First-principles data

Compound; Space group; Method; Bulk modulus [GPa]; observed
Pb7Sb2F20; C2/m; r²SCAN+rVV10; 61; -
Mg4Cu4InSn3; P-43m; DFT-r2SCAN; 71; -
SrCa3Sb4S8F4; P1; r²SCAN+rVV10; 32; -
cubic Cu3ZnS4; P-43m, no. 215; DFT-r2SCAN; 88; -
hexagonal Zr4BeB7; P6/mmm, no. 191; DFT-r2SCAN; 225; -
tetragonal InAl4N5; I-4m2, no. 119; DFT-r2SCAN; 195; -
orthorhombic Li2MgTiO4; Pmn21, no. 31; DFT-r2SCAN; 84; -
tetragonal Li5SiSb4; P4/m, no. 83; DFT-r2SCAN; 44; -
Ti3GaC4; Pm-3m; DFT-r2SCAN; 238; -
HfTiOs2; Fm-3m; DFT-r2SCAN; 246; -
triclinic NH4Na2Tl3Be2InAlF14; P1, no. 1; r²SCAN+rVV10; 39; -
orthorhombic RbPd5Sb3; Cmcm, no. 63; DFT-r2SCAN; 86; -
CsHfO2F; P4/mmm; r²SCAN+rVV10; 138; -
tetragonal In2SeS2; I41md, no. 109; r²SCAN+rVV10; 21; -
xenotime YPO4; I41/amd; DFT-r2SCAN; 150; bulk modulus 149 GPa (zircon, 300 K, synchrotron powder XRD)
trigonal Cu3Co2AlO6; P-3m1, no. 164; r²SCAN+U; 195; -